Calculated properties

Compound  Space group  Theory  Remark  Result  experiment
TiVCo4Ge2  P4/mmm  r²SCAN  -  ρ_calc 8.31 g/cm^3; decomposition energy ΔE_d (compound minus competing phases) 15 meV/atom; cohesion energy 4.88 eV per atom; electronic DOS g(E_F) 0.29 per eV per atom  -
chromium(III) nitride  R-3m  r²SCAN  -  mean atomic volume 9 Å³/atom  CrN (Fm-3m): volume = 8.92 Å³/atom (diffraction)
KTl2BSe3  P21/m  r²SCAN  -  net magnetization 0.0 μB per atom  -
magnesium dihydride  Fm-3m  r²SCAN  -  net magnetization 0.0 μB per atom  -
BeNb4Te2Cl2  I4/mmm  r²SCAN+rVV10  -  calculated bandgap 0.0 eV  -
Li2LaCuAs2  P3m1  HSE  -  calculated bandgap 0.5 eV  -
Li3Fe3TiO8  R-3m  r²SCAN+U  -  maximum local magnetic moment 4.01 μB; magnetic polarization J 0.00 T; energy advantage of parallel spin alignment over the best alternative arrangement -2 meV per magnetic atom  -
DyAsTe  Pnma  r²SCAN  -  energy required to release solid Te 0.44 eV per atom  -
lead cobalt tungstate  C2/m  r²SCAN  -  calculated direct band gap 1.28 eV  -
rubidium auride  F-43m  GGA-PBE  -  ρ_calc 3.75 g/cm^3; cohesion energy 2.07 eV per atom  RbAu (CsCl type, Pm-3m): density = 6.78 g/cm³
triiron tetraselenide  P-42m  r²SCAN  -  mean atomic volume 25 Å³/atom  Fe3Se4 (C2/m): volume = 17.70 Å³/atom (diffraction)
TaCoIr  P63/mmc  r²SCAN  -  ΔH_f -0.4 eV per atom  -
copper dibromide  C2/m  r²SCAN  -  net magnetization 0.0 μB per atom  -
Pt2InSe3  R-3m  r²SCAN  -  calculated bandgap 0.2 eV  -
NaBaAlH6  F-43m  HSE  -  calculated bandgap 3.8 eV  -
Cs2NaMnO4  P21/m  r²SCAN+U  the magnetic order is undecided  net magnetization 0.2 μB per atom  -